First-principles data

We ran LDA on a two-dimensional crystal of Hf3ZrS4Se4 (P3m1, #156) (2 layers thick) (remark: doubtful) and found that its electron affinity is 5.39 eV.
We ran LDA on the (010) surface of TaMo4 (Fmmm) (9.1 Å film) and found that its work function is 4.85 eV.
When 3C-SiC is calculated with LDA, the volume is 10.1 Å³ per atom. In experiments on it, the volume is 10.35 Å³/atom (diffraction).
We ran r²SCAN on a slab model of the (100) surface of MgFeF4 (thickness ≈ 10 Å, indexed as {110} in the underlying tetragonal cell, Br substituted for the outermost F) and found that its density of states within about 0.2 eV of the Fermi level is 0.426 states/eV per atom, its spin polarisation near the Fermi level is -84.37 % and its largest spin moment on one atom is 3.465 μB.
We ran PBEsol on the (11-20) surface of InAlSb2 (R3m) (4.4 Å film) and found that its ionization potential is 4.87 eV.
When the (11-20) surface of HgZnSe2 (P3m1) (8.3 Å film) is calculated with revPBE, the electron affinity is 4.13 eV.
We ran PBEsol on a neutral O interstitial defect in C11b Hf2Cu (Hf-rich case, periodic cell with 27 atoms) and found that its defect formation energy is -4.42 eV.
When Si-site In (next to 2 C) in Si2CGe (Pmm2, #25) (substitution level 1/16) is calculated with PBE, the lattice constant a is 3.523 Å, the lattice constant b is 3.534 Å, the lattice constant c is 5.190 Å, the mean distance from the doped site to its 2 nearest neighbours is 2.289 Å and the change in volume per atom is 2.032 %.